Computed values

At the GW (G0W0 from PBE) level, MoC in F-43m, No. 216 shows a computed band gap of 0.00 eV. Measurements on MoC (phase not stated) find a band gap of 0 eV (a metal, no gap).
At the DFT (LDA) level, Nb2Mn3Rh in P63/mmc shows a computed band gap of 0.00 eV.
At the HSE06+D3 level, β-acetonitrile (C2H3N) (P = 2 GPa) shows a computed band gap of 7.74 eV.
At the DFT-PBEsol level, Al4In2YTb in P4/mmm, No. 123 shows a computed band gap of 0.00 eV.
At the hybrid DFT (HSE06) level, Ga4Al2PSb5 in R3 (-4.5% biaxial strain in the (10-10) plane, other dimensions held) shows a computed band gap of 0.68 eV.
At the DD-PBE0 level, post-perovskite MgGeO3 in Cmcm, No. 63 (P = 8 GPa) shows a computed band gap of 6.10 eV. When MgGeO3 (Pbca) at ambient pressure is measured, the optical gap is 5.68 eV (polycrystal, 295 K, diffuse reflectance).
According to GW (G0W0 from PBE), Cs2SiF6 in Fm-3m, No. 225 has a computed band gap of 11.03 eV.
According to rVV10, W2VSe4Te2 in P3m1, No. 156 has a computed band gap of 0.00 eV.
At the DFT-PBEsol level, B2 MnPd in Pm-3m (-2.4% biaxial strain in the (001) plane) (remark: not the ground state) shows a computed band gap of 0.00 eV. As measured, unstrained MnPd (P4/mmm) has a band gap of 0 eV (metallic, no gap).
At the DFT (LDA) level, Mo2W2SSe7 in P3m1, No. 156 (biaxially strained by +1.5% in the (0001) plane, cell otherwise fixed) shows a computed band gap of 0.29 eV.
At the hybrid DFT (HSE06) level, MoKRbCl4Br2 in C2, No. 5 shows a computed band gap of 1.29 eV.
At the vdW-DF-cx level, C16H28CuN2O2 in C2/c, No. 15 shows a computed band gap of 0.63 eV.
According to hybrid DFT (HSE06), C5OsSe5 in C2/c (on the lattice of C5FeSe5) has a computed band gap of 1.65 eV.
At the hybrid DFT (HSE06) level, Mn4C3O in Cmmm, No. 65 shows a computed band gap of 0.00 eV.
According to rVV10, C2P2O6S2 in C2/c, No. 15 (P = 6 GPa) has a computed band gap of 1.60 eV.
According to DFT (r2SCAN), MoCuSe4 in P1, No. 1 (ordering with P1 symmetry, 67% of pairs unlike) has a computed band gap of 0.00 eV.
According to PBE0, Hg3BeTe4 in I-42m, No. 121 has a computed band gap of 1.39 eV.
According to WC, ordered Mg0.5Cd0.5Se in P3m1, No. 156 has a computed band gap of 1.23 eV.
At the r2SCAN+SOC level, Sn4HgS2Te3 in I4/mmm, No. 139 shows a computed band gap of 0.00 eV.
According to hybrid DFT (HSE06), BaLiBi in P63/mmc has a computed band gap of 0.98 eV.
According to hybrid DFT (HSE06), Hg2ZnSSe2 in Cmc21, No. 36 has a computed band gap of 0.83 eV.
According to DD-PBE0, VNa2CsSe4 in I-42m, No. 121 has a computed band gap of 2.25 eV.
At the r2SCAN+SOC level, In4Hg3CdLa4Mg4 in P-43m, No. 215 shows a computed band gap of 0.00 eV.
According to DFT-PBEsol, Li2MnSiTe4 in I-42m, No. 121 (in the unit cell of MgLi2SiTe4) has a computed band gap of 0.44 eV.
At the DFT (r2SCAN) level, HfW3O8 in C222 shows a computed band gap of 0.00 eV.
At the hybrid DFT (HSE06) level, AuNa4I5 in R-3m, No. 166 shows a computed band gap of 2.59 eV.
At the PBE0 level, PbMg2Se2Te in Cmc21, No. 36 shows a computed band gap of 3.08 eV.
According to hybrid DFT (HSE06), PdFeSe4 in R-3, No. 148 has a computed band gap of 0.00 eV.
According to GW (G0W0 from r2SCAN), Cr2Se2ClI in Pmm2 (+3% biaxial strain in the (001) plane, other dimensions held) has a computed band gap of 1.47 eV.
At the hybrid DFT (HSE06) level, HgPbSe2 in P-4m2 shows a computed band gap of 0.76 eV.
According to DSH, CH3N3O2Se in P-1 (at 6 GPa) has a computed band gap of 6.57 eV.
According to hybrid DFT (HSE06), MgGeP2 in Fdd2, No. 43 has a computed band gap of 2.13 eV. In the lab, MgGeP2 (sphalerite, F-43m) shows a band gap of 2.0 eV.